TaWTe8 (space group P422) was studied in PBE, where its volume equals 30.3 Å3/atom.

Experiment gives KNbO3 (Amm2) a static permittivity of 700 (293 K, approximate value). Within PBE, rhombohedral potassium niobium oxide is found to have a total (electronic + ionic) dielectric constant of 27.7.

Within LDA, MnFePdNi₅ (space group P4/mmm) (under biaxial strain of -0.75% in the (001) plane) is found to have a magnetization M of 1.14 μB/atom.

Within LDA, AlB₂As₃ (space group P-6m2) (pressurized to 8 GPa) is found to have a volume of 15.3 Å3/atom.

Ag3In (space group P-3m1) (+1.2% biaxial strain in the (0001) plane) was studied in PBEsol, where its density of states within about 0.2 eV of the Fermi energy equals 0.270 states/eV per atom, its mean Fermi speed equals 11.41 10⁵ m/s, its E_strained − E_unstrained equals 2.679 meV per atom and its direction-averaged in-plane stress σ_ip (positive for tension) equals 1.853 GPa.

θ-Ni2Si (space group P63/mmc) was studied in r2SCAN, where its density of states within about 0.2 eV of the Fermi energy equals 0.535 states/eV per atom.

ordered MgTe₀.₅Se₀.₅ (space group P-6m2) was studied in PBE, where its calculated density equals 4.452 g/cc, its average nearest-neighbor distance equals 2.853 angstrom, its unit cell dimension a equals 4.051 angstrom, its cell parameter along the c axis equals 6.697 angstrom and its average nearest-neighbor distance at the 8-coordinate Mg site equals 2.995 angstrom.

Na6CO (space group P-6m2) was studied in PBE+D3(BJ) (remark: doubtful: it includes the strain energy of another functional's geometry), where its E_f equals 0.15 eV atom⁻¹.

In the lab, ThNi5 (P6/mmm) shows a volume of 14.02 Å³/atom (diffraction). Within PET-OMat-S (machine-learned potential), ThNi₅ (space group P6/mmm) is found to have a volume of 13.9 Å3/atom.

Within SevenNet-l3i5 (machine-learned potential), HfWSiPd (space group Pmmm) (pressurized to 2.5 GPa) (remark: doubtful: it relaxed to a cell whose proportions differ from the given one's by over 8%) is found to have a lowest optical phonon frequency at Γ (imaginary shown as negative) of 75.05 1/cm.

Within MACE-MPA-0+D3(BJ) (machine-learned potential), Ca₄Bi₂O (space group I4/mmm) is found to have a volume of 26.1 Å3/atom.

Within PBE, ordered Mg₀.₅Hg₀.₅O (space group P3m1) is found to have a volume of 15.0 Å3/atom.

Within PBE, SrCo3O4 (space group Pm-3m) is found to have a bulk modulus of 139 GPa.

Experiment gives unstrained PdH (Fm-3m) a band gap of 0 eV (a metal, no gap). Within r2SCAN, PdH (space group Fm-3m) (+1.6% biaxial strain in the (001) plane) is found to have a computed electronic band gap of 0.00 eV.

Cs₄TiGeCl₁₂ (space group R-3m) was studied in SevenNet-0 (machine-learned potential), where its volume equals 33.1 Å3/atom.

Mg₂CuZnS₄ (space group P4mm) was studied in PET-OMAD-S (machine-learned potential), where its lowest optical phonon frequency at Γ (imaginary shown as negative) equals 60.60 1/cm.

Within PET-MAD-S 1.6+D3(BJ) (machine-learned potential), AsPN2I4 (space group Cm) is found to have an E_f of -0.12 eV atom⁻¹.

Cs₂NaAlCl₆ (space group Fm-3m) (-3% (001) biaxial strain, out-of-plane dimension fixed) was studied in PBEsol, where its average electron effective mass equals 0.44 m0.

Within rSCAN, MnAu (space group C2/m) (under biaxial strain of -1% in the (100) plane) is found to have a magnetization M of 0.00 μB/atom.

Within PBE, ordered Ta₀.₂₅Nb₀.₇₅N (space group P-6m2) (under biaxial strain of -0.75% in the (0001) plane) is found to have a volume of 10.8 Å3/atom.

Within PBE, ordered Sc₀.₅Ga₀.₅N (space group R-3m) is found to have a volume of 10.6 Å3/atom.

Within r2SCAN, ZrGeSi₂O₈ (space group P3) (pressurized to 2 GPa) is found to have a volumetric strain of -6.477 %.

Within rev-vdW-DF2, ordered W₀.₅Mo₀.₅STe (space group P-6m2) is found to have a volume of 21.8 Å3/atom.

Within HSE06@PBE, Ca2NH (space group P-3m1) (+3% shear strain between [11-20] and [1-100]) is found to have a computed electronic band gap of 2.66 eV.

As measured, TiO2 (anatase, I41/amd) at ambient pressure has an electron mass of 1 m_e (approximate). titania (TiO₂) (space group P4₂/nmc) (pressurized to 8 GPa) was studied in PBEsol, where its average electron effective mass equals 0.65 m0.

Within r2SCAN+rVV10, ReSTe (space group P-6m2) is found to have an E_f of -0.06 eV atom⁻¹.

Within r2SCAN, NbZr₃O₈ (space group I4/mmm) (pressurized to 3 GPa) is found to have a unit cell dimension a of 5.044 angstrom, a cell parameter along the c axis of 10.08 angstrom, a calculated density of 6.402 g/cc, an average nearest-neighbor distance of 2.171 angstrom, a minimum first-shell coordination distance d_min of O of 2.165 angstrom and a maximum distance from O to its first-shell neighbors of 2.191 angstrom.

A two-dimensional structure of TaWS₂Se₂ (biaxially strained in plane by +1.5%) was studied in PW91 (remark: doubtful), where its workfunction equals 5.76 eV.

Within rev-vdW-DF2, VReSe₄ (space group P-6m2) (pressurized to 4.5 GPa) is found to have a density of states within about 0.2 eV of the Fermi energy of 0.856 states/eV per atom and a largest atomic spin magnetic moment of 0.000 μB.

ordered Ga₀.₂₅Al₀.₇₅ (space group Cmmm) was studied in PET-OMat-S (machine-learned potential), where its bulk modulus equals 65 GPa.

Ag₂VOF₅ (space group P3₁) was studied in PBE+U, where its largest atomic spin magnetic moment equals 0.000 μB.

Within PBEsol, Mn3NiN (space group Pm-3m) (-0.75% uniaxial strain along [001]) is found to have a calculated density of 7.633 g/cc, an average nearest-neighbor distance of 2.013 angstrom, a minimum first-shell coordination distance d_min of Mn of 1.851 angstrom, a maximum distance from Mn to its first-shell neighbors of 1.868 angstrom and a ⟨ε_⊥⟩ of 0.200 %.